DFT results

formula; symmetry; case; theory; remark; result; measured
CdSr; -; (110) thin film, about 11 Å thick, with Ba for the outermost Sr; LDA (VWN); -; N(E) within ~0.2 eV of E_F 1.004 states/eV per atom; -
germanium phosphide (GeP); C2/m; two-dimensional (2D) nanosheet, 2 layers; hybrid DFT (HSE06); doubtful: the k-mesh, or the interpolation on it, may be too coarse; calculated band gap E_g 1.11 eV; bulk GeP (C2/m): band gap = 0.9 eV
C3W2Zr2; R3m; -; DFT-PBEsol; -; "lattice parameter along the a axis 3.143 Å; c-axis lattice parameter 30.52 Å"; -
MgZn5O6; P3m1; Cl substituting for O (site 2 of 6), 1 in 18; DFT-PBEsol; -; "calculated maximum gap around the Fermi energy 0.713 eV; calculated energy gap between occupied and unoccupied states 0.000 eV"; -
NiIn2; Fm-3m; neutral In vacancy, 24-atom cell; DFT (r2SCAN); -; N(E) within ~0.4 eV of E_F 0.448 states/eV per atom; -
Hf2Ti3N5; Immm; (001) surface, 22.9 Å film; DFT-PBE; doubtful: it includes the strain energy of another functional's geometry; surface energy σ 2.88 J/m2; -
LuOF; R-3m; (0001) surface, 18.6 Å film; LDA (VWN); doubtful: it includes the strain energy of another functional's geometry; surface energy σ 1.41 J/m2; -
Al2SSe; P-3m1; -; PBEsol+D3; -; formation energy -0.78 eV atom⁻¹; -
Bi2SeTe2; R-3m; -; PBE+D3(BJ); -; cell volume per atom 31.5 Å³/atom; -
AlGa2Sb3(11-20); P3m1; 6.6 Å film; PW91; -; ionization energy 4.60 eV; -
As4Ga5Sb; R3m; -; DFT-PBE; -; lowest optical phonon frequency at Γ (imaginary shown as negative) 37.60 cm^-1; -
GaInSeTe; -; two-dimensional (2D) nanosheet; hybrid DFT (HSE06); doubtful; EA 3.91 eV; -
PdPtHgTe3; C2/m; -; DFT-PBEsol; -; cell volume per atom 24.0 Å³/atom; -
NbPdSe6Ta; Cm; -; rVV10; -; N(E) within ~0.2 eV of E_F 0.194 states/eV per atom; -
AlAuGa; F-43m; -; DFT-PBE; -; formation energy -0.33 eV atom⁻¹; -
HfTi2N3; I4/mmm; -; DFT-PBE; -; N(E) within ~0.4 eV of E_F 0.385 states/eV per atom; -